In experiments on GeS2 (phase not stated), the formation enthalpy is -0.4332 eV/atom (298 K). Calculations on orthorhombic GeS2 (Fdd2) with vdW-DF-cx yield a formation energy per atom of -0.34 eV atom⁻¹.
With revTPSS, we obtain for gaspéite (nickel carbonate) (remark: in its own antiferromagnetic order) a net magnetization of 0.00 μ_B/atom.
Calculations on Zn2Ca (Imma) with r²SCAN yield a bulk elastic modulus of 51 GPa.
In the lab, LiGaSe2 (Pna21) shows a band gap of 3.3 eV (powder, diffuse reflectance). With mBJ, we obtain for LiGaSe2 (Pna21) (on the r2SCAN structure) a calculated VBM–CBM gap of 3.29 eV.